First-principles data

| Crystal | Space group | Case | Theory | Remark | Result | measured |
|---|---|---|---|---|---|---|
| fluorite-type Ga$_2$Pt | - | - | optB86b-vdW | - | near-Fermi-level density of states (DOS, window half-width ≈ 0.2 eV) 0.407 states/eV per atom; average electron speed at the Fermi level 9.969 10⁵ m/s | - |
| Pt | Fm-3m | uniaxial strain ε = -1.6% along [110] | GGA-PBEsol | - | near-Fermi-level density of states (DOS, window half-width ≈ 0.2 eV) 1.761 states/eV per atom; average electron speed at the Fermi level 4.386 10⁵ m/s; intraband plasma frequency ω$_p$ (isotropic average) 8.936 eV; direction-averaged ρλ 3.482 10⁻¹⁶ Ω m²; ΔE vs. the undeformed cell 2.515 meV atom⁻¹; uniaxial normal stress (compression negative) -3.809 GPa | unstrained Pt (Fm-3m): plasma energy = 5.15 eV (Drude fit by eye to infrared optical constants) |
| AuGa | P4/nmm | - | SCAN | - | near-Fermi-level density of states (DOS, window half-width ≈ 0.2 eV) 0.269 states/eV per atom | - |
| cubic ScN | - | biaxial ε$_∥$ = +0.75%, (001) plane | WC | - | near-Fermi-level density of states (DOS, window half-width ≈ 0.2 eV) 0.028 states/eV per atom; ΔE vs. the undeformed cell 1.851 meV atom⁻¹; mean in-plane normal stress in the tension-positive convention 3.564 GPa | - |
| rhombohedral Sb | R-3m | pressure: 2 GPa | PBE+SOC | doubtful | near-Fermi-level density of states (DOS, window half-width ≈ 0.2 eV) 0.073 states/eV per atom | - |
| fcc Ca | Fm-3m | +4.5% shear strain between [001] and [110] | r2SCAN meta-GGA | - | near-Fermi-level density of states (DOS, window half-width ≈ 0.2 eV) 1.144 states/eV per atom; intraband plasma frequency ω$_p$ (isotropic average) 4.665 eV; direction-averaged ρλ 12.52 10⁻¹⁶ Ω m²; ΔE vs. the undeformed cell 4.970 meV atom⁻¹; shearing stress (τ) 0.780 GPa | - |
| hcp Zn | P6$_3$/mmc | under uniaxial strain of +3.6% in the [11-20] direction, other dimensions fixed | r2SCAN meta-GGA | - | near-Fermi-level density of states (DOS, window half-width ≈ 0.2 eV) 0.222 states/eV per atom; average electron speed at the Fermi level 13.23 10⁵ m/s; intraband plasma frequency ω$_p$ (isotropic average) 9.197 eV; direction-averaged ρλ 8.968 10⁻¹⁶ Ω m² | unstrained Zn (P63/mmc): plasma energy = 10 eV |
| rock-salt ScAs | - | - | GGA-PBE | - | near-Fermi-level density of states (DOS, window half-width ≈ 0.2 eV) 0.136 states/eV per atom; G$_H$ 54.47 GPa; Young's modulus E in the Hill approximation 135.0 GPa; single-crystal elastic constant C11 193.7 GPa; single-crystal elastic constant C12 32.38 GPa; single-crystal elastic constant C44 41.69 GPa | - |
| L12 Al$_3$Sc | Pm-3m | biaxial ε$_∥$ = -3%, (110) plane | GGA-PBEsol | - | near-Fermi-level density of states (DOS, window half-width ≈ 0.2 eV) 0.319 states/eV per atom; average electron speed at the Fermi level 7.094 10⁵ m/s; intraband plasma frequency ω$_p$ (isotropic average) 5.819 eV; direction-averaged ρλ 12.64 10⁻¹⁶ Ω m²; ΔE vs. the undeformed cell 21.00 meV atom⁻¹; mean in-plane normal stress in the tension-positive convention -7.190 GPa | - |
| B2 AlRu | - | +2.4% biaxial strain parallel to (001), zero out-of-plane strain | optB88-vdW | - | near-Fermi-level density of states (DOS, window half-width ≈ 0.2 eV) 0.870 states/eV per atom; average electron speed at the Fermi level 5.112 10⁵ m/s; intraband plasma frequency ω$_p$ (isotropic average) 7.418 eV; ħω_p,ab 7.393 eV; Drude ħω_p (c-axis component) 7.467 eV; direction-averaged ρλ 5.816 10⁻¹⁶ Ω m² | - |
| ZrZn | Pm-3m | - | GGA-PBEsol | - | near-Fermi-level density of states (DOS, window half-width ≈ 0.2 eV) 0.279 states/eV per atom; G$_H$ 49.92 GPa; Young's modulus E in the Hill approximation 131.3 GPa; single-crystal elastic constant C11 153.2 GPa; single-crystal elastic constant C12 101.3 GPa; single-crystal elastic constant C44 77.22 GPa | - |
| AlB2-type TaB$_2$ | P6/mmm | - | PW91+SOC | - | near-Fermi-level density of states (DOS, window half-width ≈ 0.2 eV) 0.340 states/eV per atom; average electron speed at the Fermi level 8.433 10⁵ m/s | - |
| CuAgIrAl | P3m1 | - | optB88-vdW | - | near-Fermi-level density of states (DOS, window half-width ≈ 0.2 eV) 0.417 states/eV per atom; average electron speed at the Fermi level 6.606 10⁵ m/s | - |
| A15 V$_3$Ge | Pm-3n | - | GGA-PBE | - | near-Fermi-level density of states (DOS, window half-width ≈ 0.2 eV) 1.483 states/eV per atom | - |
| AuCu3-type Sn$_3$La | - | - | r2SCAN meta-GGA | doubtful | near-Fermi-level density of states (DOS, window half-width ≈ 0.2 eV) 0.556 states/eV per atom; average electron speed at the Fermi level 6.626 10⁵ m/s | - |
| TaZrB$_2$ | P4/mmm | fixed ZrTaC$_2$ cell | GGA-PBEsol | - | near-Fermi-level density of states (DOS, window half-width ≈ 0.2 eV) 0.283 states/eV per atom; average electron speed at the Fermi level 8.267 10⁵ m/s; intraband plasma frequency ω$_p$ (isotropic average) 6.722 eV; ħω_p,ab 6.704 eV; Drude ħω_p (c-axis component) 6.758 eV; direction-averaged ρλ 9.264 10⁻¹⁶ Ω m² | - |